Computed values

At the rVV10 level, a 2D sheet of STeTi [P2/m] (2 layers) shows a calculated band-gap energy of 0.00 eV.
According to HSE06, a (11-20) slab of Mg5Zn [P-6m2] (6.3 Å film) has a calculated band-gap energy of 0.00 eV.
According to rev-vdW-DF2, Cd7HgO8 [Cmmm] has a formation enthalpy of -1.06 eV atom⁻¹.
According to HISS, GeSmTi [I4/mmm] has an electronic density of states near the Fermi level (within about 0.2 eV) of 0.229 states/eV per atom, a spin polarization around the Fermi energy of 57.40 % and a maximum local spin moment of 5.317 Bohr magnetons.
According to HSE06, ordered ZnS0.75Te0.25 [R3m] has an atomic volume of 22.1 Å³/atom.
In experiments on bulk LuB12 (Fm-3m), the band gap is 0 eV (a metal, no gap). At the HSE06 level, a (001) slab of LuB12 (lutetium dodecaboride) [Fm-3m] (3.7 Å film) shows a calculated band-gap energy of 0.00 eV.
According to PBEsol, AuCu2Rh [P4/mmm] has a bulk modulus K of 190 GPa.
According to r²SCAN, Mn2HfSnO6 [R3] has a calculated maximum bandgap in the neighbourhood of the Fermi energy of 2.063 eV and a calculated energy gap between occupied and unoccupied states of 2.063 eV.
According to PBEsol, Al replacing Pt (Al_Pt) (site 1 of 5) in MnNbPt14 [P4/mmm] (1 in 28) has a ΔE_sub of -2.71 eV.
According to PBEsol, a (001) slab of CIn2Ti4 [I41/amd] (19.1 Å film) has a surface energy of 1.28 J/m^2.
At the r²SCAN level, a neutral Pb vacancy in a sheet of In2PbF4 (28-atom cell) (remark: doubtful) shows a valence band maximum below the vacuum level of 5.21 eV.
At the PBEsol+DMFT level, Ga substituting for Si in CsCl-type CoSi [Pm-3m] (1 in 16) shows a largest long-lived d-shell local moment in the paramagnetic state of 0.266 Bohr magnetons and a largest unscreened (instantaneous) d-shell local moment of 1.321 Bohr magnetons.
At the PET-MAD-S 1.6+D3(BJ) (machine-learned potential) level, neutral F at an interstitial site (F_i) in AlAs3Ga5Sb3 [Cm] (36-atom cell, from the pure elements) shows an E_form of -2.91 eV.
At the r²SCAN level, a (110) slab of CuHfTi [P4/nmm] (10.8 Å film) shows a ⟨d_NN⟩ of 2.624 Å, an extent of the slab's atomic coordinates along the surface normal of 8.755 Å and a minimum distance between any two atoms of 2.513 Å.
According to MS0, a neutral As antisite on the Sn site (As_Sn) (8-fold site) in As2Se6Sn3 [P-3] (33-atom cell, from the pure elements) (remark: doubtful: it includes the strain energy of another functional's geometry) has an E_form of 1.86 eV.
At the HISS level, a (110) slab of AlCu2Se2Te [Cmc21] (11.9 Å film) shows a workfunction of 5.89 eV.
At the r²SCAN level, BiSb5Sr8 [I-4] shows a unit-cell parameter a of 10.04 Å and a unit-cell parameter c of 10.01 Å.
According to HSE06, a (100) slab of GeOZr3 [Cmcm] (3.5 Å film) has an electronic density of states near the Fermi level (within about 0.2 eV) of 0.370 states/eV per atom.
According to HSE06, the (010) surface of WCo5Pt6 [Cmmm] (11.3 Å film) (remark: doubtful: it includes the strain energy of another functional's geometry) has a surface energy of 2.04 J/m^2.
At the vdW-DF3-opt2 level, a (100) slab of AlBInP3 [Pmn21] (11.1 Å film) shows a CBM depth below vacuum of 4.43 eV.
According to r²SCAN, the neutral N vacancy (V_N) in inverse perovskite InLa3N (40-atom cell) has an average nearest-neighbor outward relaxation at the defect site of 0.121 Å and a max. displacement of host atoms of 0.121 Å.
According to PBEsol, Sc2Zn2O5 [P-3m1] has an atomic volume of 11.9 Å³/atom.
At the r²SCAN level, a thin (100)-oriented layer of C5Ta4W (about 14 Å thick ({211} on the underlying cubic axes), with Nb for the outermost Ta) shows an electronic density of states near the Fermi level (within about 0.2 eV) of 0.428 states/eV per atom.
According to HISS, N2TaW [Pc] has an electronic density of states near the Fermi level (within about 0.4 eV) of 0.285 states/eV per atom and an energy relative to the composition-weighted average of WN and TaN in their I41md forms of 3.960 meV per atom.
According to r2SCAN+SOC, tetragonal zircon BiVO4 [I41/amd] has a calculated maximum bandgap in the neighbourhood of the Fermi energy of 2.669 eV and a calculated energy gap between occupied and unoccupied states of 2.669 eV.
According to HSE06, Sb replacing Pb (Sb_Pb) in Na2Pb2S3 [P-1] (1 in 10) (remark: doubtful: it includes the strain energy of another functional's geometry) has a ΔE_sub of 1.58 eV.
At the r²SCAN level, the (11-20) surface of NiAgCu2Al6 [P3m1] (4.1 Å film) shows an electronic density of states near the Fermi level (within about 0.2 eV) of 0.328 states/eV per atom.
According to OFR2, Co2Li3Ti3 [P-62m] has a calculated band-gap energy of 0.00 eV.
At the rev-vdW-DF2 level, a neutral Zn-on-Sc antisite in LaScZn4 [F-43m] (24-atom cell, from the pure elements) (remark: doubtful: it includes the strain energy of another functional's geometry) shows an E_form of 0.45 eV.
According to MACE-MPA-0+D3(BJ) (machine-learned potential), a 2D sheet of ordered Hf0.6Zr0.4Se2 [C2/m] (1 layer) has a cleaving energy of 0.43 J/m^2.
At the HSE06 level, As2GaIn2Sb [Pm] shows a formation enthalpy of -0.32 eV atom⁻¹.
At the r²SCAN level, MgPt2Ta [P4/mmm] shows an electronic density of states near the Fermi level (within about 0.2 eV) of 0.349 states/eV per atom and a mean Fermi speed of 6.711 10⁵ m/s.